Computed values

- boron oxyfluoride (BOF) (No. 29): r2SCAN+D4 magnetization M 0.00 μ_B/atom
- Cu₂ZrGeS₄ (No. 8): r²SCAN density ρ 4.69 g/cm3
- FrHf₂N₃ (No. 164): r2SCAN+rVV10 formation energy per atom -1.46 eV/atom
- molybdenum antimonide (Mo₃Sb₇) (No. 229), (321) slab: r²SCAN specific surface energy 1.05 J/m2
- Nd₂NiIrC₄ (No. 25): r²SCAN formation energy per atom -0.36 eV/atom
- GdCoIn5 (P4/mmm): r²SCAN density ρ 8.45 g/cm3, decomposition energy (negative if stable) 2 meV atom⁻¹, energy of cohesion 3.27 eV/atom, density of states at the Fermi energy 0.33 per eV per atom
- LiBr·H2O (Cmcm): r²SCAN density ρ 2.75 g/cm3, energy of cohesion 3.44 eV/atom; vs lab value: LiBr(H2O) (phase not stated): density 2.51 g/cm³
- AcNi₂Ga₃ (No. 63): r²SCAN magnetization M 0.00 μ_B/atom
- AlSb containing 10^19 Zn atoms/cm³, grown at 800 °C and anion richness 0.5 (0 = anion-poor, 1 = anion-rich): r2SCAN log₁₀(p/cm⁻³) 19.00, acceptor ionization energy 0.0334 eV, log₁₀ of the solubility C_sol in cm⁻³ 20.40, supersaturation of the dopant -0.665 eV
- LAU-type SiGeO4 with 2 CF2 bridges: PBE-D4 refraction index 1.525, low-frequency dielectric constant 4.21, density ρ 2.59 g/cm3
- SnS, doped with 10^18.85 cm⁻³ Na, grown at 300 °C with anion share 1: HSE (33% exact exchange) defect energies in mass action log₁₀(p/cm⁻³) 18.85, log10 of the compensating charge density in cm⁻³ 12.73, log₁₀ of the solubility C_sol in cm⁻³ 19.01, supersaturation of the dopant -0.0381 eV
- CaZnP₂O₇ (No. 4): a hybrid's calculation of manganese's light (HSE06 ΔSCF on r2SCAN+U's structure, scaled to measurement) E_em(Mn²⁺) 1.98 eV
- Pt₂CuGa (No. 123): r²SCAN cell volume per atom 14.0 Å³/atom
- Cs₂Ni₃Se₄ (No. 69): PBE cell volume per atom 28.5 Å³/atom
- MoS2 with 25% WS2, doped with 10^20.6 cm⁻³ Ta, grown at 1100 °C with anion share 0.6 and 10^−4 bar of hydrogen, annealed at 675 °C: r2SCAN (remark: hydrogen from H2 or its compound with the anion, whichever gives it the lower chemical potential; an upper limit) log10 of the compensating charge density in cm⁻³ 12
- BaIr₆B₂ (001) (No. 123): PBE specific surface energy 0.84 J/m2
- Yb₃GeO (No. 62): r2SCAN+rVV10 formation energy per atom -1.77 eV/atom
- scandia (Sc₂O₃) (No. 164), spin polarisation off: HSE06+D3 theoretical direct gap E_g^dir 5.76 eV, density ρ 4.30 g/cm3; vs lab value: Sc2O3 (cubic, Ia-3): band gap 6.0 eV, density 3.864 g/cm³ (298 K)
- pyrochlore cadmium pyrotantalate: HSE06 theoretical band gap 3.66 eV; vs lab value: band gap 3.35 eV
- Be-based ZIF with Br at ring position 2 and N at ring positions 4 and 5: r2SCAN-D4 bulk modulus K 17.9 GPa, largest cavity diameter 8.35 Å
- ordered Cs₀.₅Na₀.₅Pd₂Si₂ (100) (No. 38), alternative slab cut: r²SCAN specific surface energy 0.52 J/m2
- TlBi(AsO4)2 (Pm): HSE06 theoretical direct gap E_g^dir 2.62 eV
- 1.5-µm-thick Ga₂AsP layer doped at 1 × 10¹⁵ cm⁻³: band-to-band tunnelling in the simulated diode, from HSE06-matched PBE bands (remark: an upper limit) log10 of the tunneling current density at breakdown -20 A/cm²
- rubidium hexafluorohafnate (Rb₂HfF₆) (No. 164): r²SCAN magnetization M 0.00 μ_B/atom
- cubic (3C) C drift region of thickness 32 µm and dopant density 2 × 10^15 cm^-3: Band-to-band tunnelling model with HSE06 gap and PBE momentum matrix elements (remark: an upper limit) log10 of the tunneling current density at breakdown -20 A/cm²
- cesium tetrachloropalladate(II) (Cs₂PdCl₄) (No. 123): HSE06 theoretical band gap 3.36 eV
- ThUGa₆ (No. 225): PBE site magnetic moment (max.) 2.12 Bohr magnetons, net magnetization 0.18 T, spin polarization ratio at the Fermi energy (absolute value) 16 %, FM stabilisation energy against the most favourable competing order 71 meV per magnetic atom
- H₃CO-Si-Si(O)-H dimer structure (ε = +1.5%): r2SCAN ΔSCF with a full core hole Si 2p CLS (left atom) 0.71 eV, ΔE_B(Si 2p) of the right atom 0.63 eV
- La₄CO₄ (No. 166): r²SCAN formation energy per atom -2.75 eV/atom
- AgBiO₂ (No. 11): r2SCAN+rVV10 density ρ 8.33 g/cm3, decomposition energy (negative if stable) 26 meV atom⁻¹, energy of cohesion 3.73 eV/atom
- CuZn₂AlTe₄ (No. 62), antimony replacing tellurium (SbTe): r2SCAN+rVV10 width of the acceptor-related luminescence band at room temperature 0.21 eV
- Bi₂ZrO₄Cl₂ (No. 139): optB86b-vdW magnetization M 0.00 μ_B/atom